DFT results

compound & space group & system & functional & remark & result & expt. \\
\hline
L12 YPt3 & - & (001) biaxial strain, ε = +2% & PBEsol & - & D(E) averaged from about 0.2 eV below to about 0.2 eV above EF 0.705 states/eV per atom; mean magnitude of the group velocity on the Fermi surface 3.973 10⁵ m/s; isotropically averaged Drude plasma energy 4.867 eV; basal-plane Drude plasma energy ħω_p 4.804 eV; free-carrier plasma energy in the c direction 4.990 eV; ⟨ρλ⟩ (orientational average) 10.45 10⁻¹⁶ Ω m² & - \\
CaCu5 & P6/mmm & - & LDA+SOC & - & D(E) averaged from about 0.2 eV below to about 0.2 eV above EF 0.428 states/eV per atom & - \\
TaGa2 & P6/mmm, hexagonal & - & PBEsol & - & D(E) averaged from about 0.2 eV below to about 0.2 eV above EF 0.490 states/eV per atom; mean magnitude of the group velocity on the Fermi surface 4.581 10⁵ m/s & - \\
Nb2TaC3 & P-3m1 & - & PBE & - & D(E) averaged from about 0.2 eV below to about 0.2 eV above EF 0.314 states/eV per atom & - \\
4H-Au & P63/mmc & - & PBE & - & D(E) averaged from about 0.2 eV below to about 0.2 eV above EF 0.292 states/eV per atom; mean magnitude of the group velocity on the Fermi surface 13.04 10⁵ m/s & - \\
anti-CdI2-type tantalum hemicarbide & - & - & optB88-vdW & - & D(E) averaged from about 0.2 eV below to about 0.2 eV above EF 0.241 states/eV per atom & - \\
ZnAgSb & F-43m, cubic & - & PBEsol & - & D(E) averaged from about 0.2 eV below to about 0.2 eV above EF 0.305 states/eV per atom; mean magnitude of the group velocity on the Fermi surface 10.01 10⁵ m/s & - \\
fluorite-type lanthanum dihydride & Fm-3m, cubic & (001) biaxial strain, ε = +0.5% & LDA & - & D(E) averaged from about 0.2 eV below to about 0.2 eV above EF 0.324 states/eV per atom; mean magnitude of the group velocity on the Fermi surface 5.001 10⁵ m/s & - \\
B1 hafnium mononitride & - & P = 1.5 GPa & PBEsol & - & D(E) averaged from about 0.2 eV below to about 0.2 eV above EF 0.301 states/eV per atom; mean magnitude of the group velocity on the Fermi surface 11.00 10⁵ m/s; isotropically averaged Drude plasma energy 9.354 eV; ⟨ρλ⟩ (orientational average) 6.484 10⁻¹⁶ Ω m² & HfN (Fm-3m): plasma energy 7.3 eV (film, 295 K, Drude-Lorentz fit to published optical spectra) \\
LaRu2Si2 & I4/mmm, tetragonal & - & PBE & - & D(E) averaged from about 0.2 eV below to about 0.2 eV above EF 0.445 states/eV per atom & - \\
antifluorite magnesium stannide & - & (001) biaxial strain, ε = +3% & PBEsol & - & D(E) averaged from about 0.2 eV below to about 0.2 eV above EF 0.108 states/eV per atom; E(ε) − E(0) 10.99 meV per atom; mean in-plane normal stress in the tension-positive convention 2.169 GPa & - \\
Mg2Ni3B & R-3m, rhombohedral & - & PBEsol & - & D(E) averaged from about 0.2 eV below to about 0.2 eV above EF 0.477 states/eV per atom; isotropic shear modulus μ (Hill approximation) 83.39 GPa; E_Hill 211.7 GPa; C11 286.1 GPa; C12 89.87 GPa; C13 84.08 GPa & - \\
AlB2-type tantalum diboride & P6/mmm, hexagonal & P = 8 GPa & PBE & - & D(E) averaged from about 0.2 eV below to about 0.2 eV above EF 0.324 states/eV per atom; mean magnitude of the group velocity on the Fermi surface 8.884 10⁵ m/s; isotropically averaged Drude plasma energy 9.229 eV; basal-plane Drude plasma energy ħω_p 9.120 eV; free-carrier plasma energy in the c direction 9.444 eV; ⟨ρλ⟩ (orientational average) 5.706 10⁻¹⁶ Ω m² & - \\
VAlNAs & P3m1 & - & PBEsol & - & D(E) averaged from about 0.2 eV below to about 0.2 eV above EF 0.533 states/eV per atom; mean magnitude of the group velocity on the Fermi surface 3.115 10⁵ m/s; degree of spin polarisation around EF 50.36 %; maximum local spin moment 1.496 Bohr magnetons & - \\
C15 YPt2 & - & - & WC & - & D(E) averaged from about 0.2 eV below to about 0.2 eV above EF 0.566 states/eV per atom & - \\
Au2AgIn & P3m1, trigonal & - & WC & doubtful & D(E) averaged from about 0.2 eV below to about 0.2 eV above EF 0.243 states/eV per atom & - \\